DFT (r2SCAN) gives Rb2Co2O3F2 (Cm) a largest spin moment on one atom of 2.800 μB.
DFT (r2SCAN) gives monoclinic AlGa₄InO₁₂Sc₂ (No. 5) (-2% uniaxial strain along [100]) an energy relative to the unstrained cell of 2.622 meV/atom and a uniaxial stress, positive in tension of -3.444 GPa.
DFT (r2SCAN) gives V$_{2}$MgO$_{4}$ (I4$_{1}$/amd) (at a pressure of 10 GPa) a change in volume of -4.716 %.
DFT (PBEsol) predicts that InS (Pnnm) (uniaxially strained by -1.5% along [100]) (remark: doubtful: it relaxed to a cell whose proportions differ from the given one's by over 8%) has a volume of 22.8 Å³/atom. Experimentally, unstrained InS (Pnnm) has a volume of 23.29 Å³/atom (diffraction).
DFT (PBEsol) gives Ag$_{2}$Pd$_{5}$Mg (I4/mmm) (remark: without LO-TO splitting) a highest zone-center phonon frequency of 269 cm-1.
DFT (LDA) gives zeta-V$_{4}$C$_{3}$ a density of states within about 0.2 eV of the Fermi level of 0.491 states/eV per atom.
PBEsol+DMFT gives WCu$_{2}$MgN$_{4}$ (I$\bar{4}$2m) (uniaxially strained by +3% along [100]) a calculated band gap of 0.00 eV.
hybrid DFT (HSE06) predicts that Nb$_{2}$LiNaS$_{4}$ (P$\bar{3}$m1) has an elastic Debye temperature of 478.2 K.